Computed values

Compound  Space group  System  Functional  Vacuum work function [eV]  lab value
PtCu  -  (11-20) film, about 10 Å thick ({110} on the underlying cubic axes), with Ni for the outermost Cu  RPBE  4.71  -
orthorhombic ordered Zr$_{0.5}$Ti$_{0.5}$Si (100) surface  #31  5.5 Å thick  GGA-PBEsol  3.92  -
B2 AlNi (110) surface  #221  6.1 Å thick  GGA-PBE  4.72  work function = 4.81 eV (CsCl structure (B2), (110) face, photoemission low-energy cutoff)
trigonal AlCo$_2$Pb$_2$ (10$\bar{1}$0) surface  #164  6.9 Å thick  DFT-LDA  4.13  -